Ca2KCsAs2 (space group P4mm, No. 99)
functional: DFT (r2SCAN)
atomic volume: 36 Å3/atom

HfTiSb (space group I4/mmm, No. 139)
functional: hybrid DFT (HSE06)
ΔH_f: -0.4 eV/atom

SrBaRb2Sb2 (space group P-4m2, No. 115)
functional: DFT-LDA
atomic volume: 44 Å3/atom

CuZnV4C2 (space group P-6m2, No. 187)
functional: DFT (r2SCAN)
ΔH_f: -0.4 eV/atom

HgCd3Se4 (space group P-43m), on the lattice of HgZn3Se4
functional: DFT (PBEsol)
remark: without LO-TO splitting
maximum zone-center phonon frequency (no LO-TO splitting): 250 1/cm

silicon disulfide (space group P42/mnm, No. 136)
functional: hybrid DFT (HSE06)
calculated electronic band gap: 0.9 eV

InCu5P (space group P4/mmm, No. 123)
functional: DFT (PBEsol)
bulk modulus: 135 GPa

Au3Si (space group Cmmm, No. 65)
functional: DFT (r2SCAN)
average DOS within approximately ±0.2 eV of the Fermi level: 0.406 states/eV per atom
Fermi velocity averaged over the Fermi surface: 7.983 10⁵ m/s
ħω_p (directional average): 7.068 eV
directionally averaged resistivity–mean free path product: 9.066 10⁻¹⁶ Ω m²

vanadium tetraphosphide (space group C2/c, No. 15)
functional: PBEsol+SOC
average DOS within approximately ±0.2 eV of the Fermi level: 0.448 states/eV per atom

NbBiBa2O6 (space group C2/m, No. 12), -0.8% axial strain in the [001] direction
functional: revM06
calculated direct gap E_g,dir: 5.014 eV
measured: NbBiBa2O6 (double perovskite, R-3): smallest direct gap 3.24 eV (film, UV-vis transmission and reflection)

ZnCoEr (space group Imma, No. 74)
functional: DFT (PBEsol)
a-axis length: 5.207 Å
cell length b: 5.212 Å
unit cell dimension c: 6.954 Å
ρ_calc: 10.26 g/cm3
mean nearest-neighbor separation: 2.634 Å

NiMnTaTi (space group F-43m, No. 216)
functional: AM05
atomic volume: 13 Å3/atom

barium hexafluorosilicate (space group Fm-3m, No. 225)
functional: PET-MAD-S 1.6+D3(BJ) (machine-learned potential)
ΔH_f: -3.8 eV/atom
measured: BaSiF6 (R-3m): formation enthalpy -2894 kJ/mol (298 K)

NiIrLa (space group Imma, No. 74)
functional: MACE-MPA-0 (machine-learned potential)
bulk modulus: 136 GPa

Sn2TiS2Se4 (space group C2/m, No. 12)
functional: DFT-LDA
average DOS within approximately ±0.4 eV of the Fermi level: 0.273 states/eV per atom

InB3Sb4 (space group P-4m2, No. 115)
functional: MACE-MPA-0 (machine-learned potential)
remark: doubtful: it relaxed to a cell whose proportions differ from the given one's by over 8%
Voigt–Reuss–Hill shear modulus: 23.63 GPa
E_Hill: 64.68 GPa
c11: 137.6 GPa
c12: 52.07 GPa
c13: 67.97 GPa
c33: 94.82 GPa